Calculated properties

Q: What does DFT (PBEsol) give for pyrite-type RuS2 (at 6 gigapascals)?
A: The cell volume per atom is 14.1 Å³ per atom.
Experimentally, RuS2 (Pa-3) at ambient pressure has a volume of 14.72 Å³/atom (diffraction).

Q: What does DFT (PBE) give for Ru8RhNi7As8 [Fm-3m]?
A: The cell volume per atom is 15.2 Å³ per atom.

Task: estimate the LAK result for Ba2 O1 Pb1 Sr1 [P4/mmm, tetragonal].
Answer: cell volume per atom 33.3 Å³ per atom

Q: What does DFT (PBEsol) give for ordered Ga0.5Al0.5As [R3m, rhombohedral] (biaxially strained by -2.4% in the (0001) plane)?
A: The cell volume per atom is 22.0 Å³ per atom.

Task: estimate the PET-OMat-S (machine-learned potential) result for ordered In0.2Ga0.8As [R3m, rhombohedral].
Answer: cell volume per atom 25.0 Å³ per atom

Q: What does PET-OMat-S (machine-learned potential) give for CuCr2O4 [Fd-3m] (-0.75% biaxial strain in the (111) plane)?
A: The cell volume per atom is 10.7 Å³ per atom.
Experiment gives unstrained CuCr2O4 (I41/amd) a volume of 10.13 Å³/atom (295 K, diffraction).

Task: estimate the SevenNet-l3i5 (machine-learned potential) result for YGaSn [P-62m].
Answer: cell volume per atom 23.7 Å³ per atom

Q: What does DFT (PBEsol) give for zinc-blende Si0.5Ge0.5?
A: The cell volume per atom is 21.5 Å³ per atom.

Q: What does PBE+D3(BJ) give for γ-Si3N4 [Fd-3m]?
A: The cell volume per atom is 8.3 Å³ per atom.
As measured, Si3N4 (P63/m) has a volume of 10.42 Å³/atom (diffraction).

Task: estimate the DFT (PBEsol) result for Co4 Ni1 Rh1 [P3m1, trigonal] (at 2 gigapascals).
Answer: cell volume per atom 11.0 Å³ per atom

Task: estimate the DFT (PBE) result for half-Heusler LiZnP (biaxially strained by +2% in the (001) plane).
Answer: cell volume per atom 16.2 Å³ per atom
Experimentally, unstrained LiZnP (F-43m) has a volume of 16.08 Å³/atom (diffraction).

Task: estimate the PBE+D3(BJ) result for HfMoS4 [P-6m2].
Answer: cell volume per atom 19.2 Å³ per atom

Task: estimate the DFT (PBE) result for ordered Ga0.25Sc0.75N [Imma, orthorhombic].
Answer: cell volume per atom 11.2 Å³ per atom

Q: What does DFT (PBEsol) give for CsCl-type RhAl (at 5 gigapascals)?
A: The cell volume per atom is 12.8 Å³ per atom.

Task: estimate the GFN1-xTB (tight binding) result for Al1 As6 Ga5 [P3m1, trigonal] (biaxially strained by -2.4% in the (0001) plane).
Answer: cell volume per atom 22.9 Å³ per atom

Q: What does MACE-MPA-0 (machine-learned potential) give for ordered Sn0.25Ge0.75Te [Cm, monoclinic] (biaxially strained by -1.2% in the (001) plane)?
A: The cell volume per atom is 29.5 Å³ per atom.

Task: estimate the DFT (PBE) result for O4 Sn1 Zn2 [Pbam, orthorhombic] (biaxially strained by +1% in the (001) plane).
Answer: cell volume per atom 12.2 Å³ per atom

Task: estimate the PBEsol+D3(BJ) result for fluorite-type MgF2.
Answer: cell volume per atom 9.9 Å³ per atom
In the lab, MgF2 (P42/mnm) shows a volume of 10.88 Å³/atom (diffraction).

Task: estimate the DFT-LDA result for Ba1 O1 Se1 Sr1 [P4/mmm, tetragonal].
Answer: cell volume per atom 25.7 Å³ per atom

Task: estimate the GFN1-xTB (tight binding) result for Mo3 S8 Sn1 [Pmm2, orthorhombic] (biaxially strained by +1.2% in the (010) plane) (remark: doubtful: it relaxed to a cell whose proportions differ from the given one's by over 8%).
Answer: cell volume per atom 18.4 Å³ per atom

Q: What does r2SCAN+D3(BJ) give for CuPt-ordered GaP0.5As0.5?
A: The cell volume per atom is 21.4 Å³ per atom.

Q: What does DFT (PBEsol) give for A-Gd2O3?
A: The cell volume per atom is 13.9 Å³ per atom.
In the lab, Gd2O3 (Ia-3) shows a volume of 15.70 Å³/atom (diffraction).

Q: What does DFT (PBEsol) give for CuCaP [P-62m]?
A: The cell volume per atom is 16.8 Å³ per atom.

Q: What does DFT (r2SCAN) give for C1 Ge2 [Imm2, orthorhombic]?
A: The cell volume per atom is 15.0 Å³ per atom.

Q: What does DFT (PBEsol) give for PtPdNi2 [R3m]?
A: The cell volume per atom is 12.9 Å³ per atom.

Task: estimate the DFT (r2SCAN) result for S2 Se1 Zn3 [P3m1, trigonal] (biaxially strained by +3% in the (0001) plane).
Answer: cell volume per atom 21.4 Å³ per atom

Q: What does optB88-vdW give for S2 Ti1 [P-3m1, trigonal]?
A: The cell volume per atom is 19.3 Å³ per atom.
Experiment gives S2 Ti1 (P-3m1) a volume of 18.96 Å³/atom (diffraction).

Q: What does DFT (PBE) give for Pb2SSe [R-3m]?
A: The cell volume per atom is 28.5 Å³ per atom.

Task: estimate the PBE+D3 result for ordered In0.5Ga0.5Te [P-6m2, hexagonal].
Answer: cell volume per atom 33.9 Å³ per atom

Task: estimate the PBE+D3(BJ) result for In1 S1 [P-6m2, hexagonal] (at 1.5 gigapascals).
Answer: cell volume per atom 24.9 Å³ per atom
In experiments on In1 S1 (Pnnm) at ambient pressure, the volume is 23.29 Å³/atom (diffraction).

Task: estimate the SevenNet-l3i5 (machine-learned potential) result for Ba4Nb2O9 [P-3m1].
Answer: cell volume per atom 17.7 Å³ per atom

Q: What does PET-OMAD-S (machine-learned potential) give for ordered In0.5Al0.5Bi [R-3m, rhombohedral]?
A: The cell volume per atom is 27.7 Å³ per atom.